Computed values

Calculations on Ge8SSe7 (space group Cm) ((001)-plane biaxial strain: +0.8%) with rev-vdW-DF2 yield an energy relative to the unstrained cell of 0.792 meV/atom and a mean in-plane stress, positive in tension of 0.728 GPa.

With LDA, we obtain for MoCl (space group R-3m) a density of states within about 0.2 eV of the Fermi level of 1.021 states/eV per atom and a mean Fermi velocity of 2.374 10⁵ m/s.

Calculations on Ta3NbO10 (space group Pmm2) with PBE yield a lattice constant a of 3.858 Å, a lattice constant b of 7.421 Å, a lattice constant c of 6.234 Å, a density of 7.404 g/cm³, a mean distance to the nearest neighbour of 1.940 Å and a shortest distance from Nb to its first shell of neighbours of 1.914 Å.

Calculations on Gd6Pt13Ge4 (space group Im-3m) with PBE+U yield a volume of 19 Å³/atom.

With PBEsol, we obtain for HfGe4SiN8 (space group R3m) (biaxially strained by +1.6% in the (10-10) plane, cell otherwise fixed) a theoretical band gap of 1.5 eV.

With PBEsol, we obtain for FeCoPd2 (space group Fm-3m) a volume of 13 Å³/atom.

Calculations on C15 DyAl2 with r2SCAN yield a net magnetic moment of 1.6 μB/atom. Measurements on it find a net moment of 3.32 μB/atom (give or take 0.1, extrapolated to infinite field, at 2 K, by magnetometry, on a polycrystal).

With PBE+D3(BJ), we obtain for Hf3ReS4Se4 (space group P3m1) (P = 4 GPa) a volume of 20 Å³/atom.